DFT-PBE run on tetragonal F₆Mg₂Zn (space group P4₂/mnm) finished: volume per atom = 11.7 Å³ per atom
DFT-PBE run on chalcopyrite BeN₂Si (space group I4̄2d) finished: volume per atom = 8.5 Å³ per atom; vs measured: BeN2Si (Pna21): volume = 8.36 Å³/atom (diffraction)
DFT (r2SCAN) run on orthorhombic Ca₆CuGe (space group Pmc2₁) finished: volume per atom = 32.6 Å³ per atom
DFT-PBE run on hexagonal ErNiSn (space group P6̄2m) finished: volume per atom = 19.8 Å³ per atom; vs measured: ErNiSn (Pnma): volume = 19.88 Å³/atom (diffraction)
r²SCAN+rVV10 run on monoclinic Br₄O₄PbU₂ (space group C2/m) finished: volume per atom = 25.1 Å³ per atom
hybrid DFT (HSE06) run on elpasolite Cs₂F₆KY finished: volume per atom = 21.6 Å³ per atom; vs measured: volume = 21.06 Å³/atom (diffraction)
DFT (r2SCAN) run on tetragonal AgF₅Rb₂ (space group P4/mmm) finished: volume per atom = 19.9 Å³ per atom
DFT-PBE run on PdTa2S6 (space group C2/m) finished: volume per atom = 23.3 Å³ per atom
DFT (r2SCAN) run on α-Si₂U finished: volume per atom = 18.7 Å³ per atom; vs measured: volume = 18.14 Å³/atom (diffraction)
DFT-PBE run on tetragonal Mo₂N₂Ta₃W (space group P4mm) finished: volume per atom = 13.6 Å³ per atom
r²SCAN+U run on monoclinic Ca₂Fe₂O₅ (space group C2) finished: volume per atom = 13.5 Å³ per atom; vs measured: Ca2Fe2O5 (Pnma): volume = 12.46 Å³/atom (300 K, diffraction)
DFT (r2SCAN) run on AgAuF4 (space group C2/m) finished: volume per atom = 15.2 Å³ per atom; vs measured: AgAuF4 (I4/mcm): volume = 15.12 Å³/atom (diffraction)
r²SCAN+rVV10 run on Li3AlS3 (space group P21) finished: volume per atom = 17.6 Å³ per atom
r²SCAN+U run on CsTiF4 (space group Pmna) finished: volume per atom = 17.6 Å³ per atom; vs measured: CsTiF4 (P4/nmm): volume = 16.91 Å³/atom (diffraction)
DFT (r2SCAN) run on rhombohedral Al₃La₂Os₉Y₄ (space group R3̄m) finished: volume per atom = 18.5 Å³ per atom
r²SCAN+rVV10 run on hexagonal CoGeH₂Lu (space group P6̄m2) finished: volume per atom = 11.0 Å³ per atom
DFT-PBE run on NaMnF3 (space group Pnma) finished: volume per atom = 13.2 Å³ per atom; vs measured: volume = 12.76 Å³/atom (diffraction)
r²SCAN+D4 run on monoclinic AlCl₃N₄ (space group C2/c) finished: volume per atom = 23.4 Å³ per atom
r²SCAN+U run on trigonal AuCrF₆K₂ (space group P3̄m1) finished: volume per atom = 17.8 Å³ per atom
r²SCAN+U run on LiCo3Ge2O8 (space group C2/c) finished: volume per atom = 10.0 Å³ per atom
r²SCAN+rVV10 run on tetragonal AsCu₂La₂Sb₃ (space group I4mm) finished: volume per atom = 23.7 Å³ per atom
r²SCAN+rVV10 run on rhombohedral As₂AuCs₅ (space group R3̄m) finished: volume per atom = 38.7 Å³ per atom
DFT (r2SCAN) run on tetragonal As₂Be₂LiNa (space group P4/nmm) finished: volume per atom = 15.8 Å³ per atom
DFT (r2SCAN) run on hexagonal STi (space group P6₃/mmc) finished: volume per atom = 14.8 Å³ per atom; vs measured: volume = 15.18 Å³/atom (diffraction)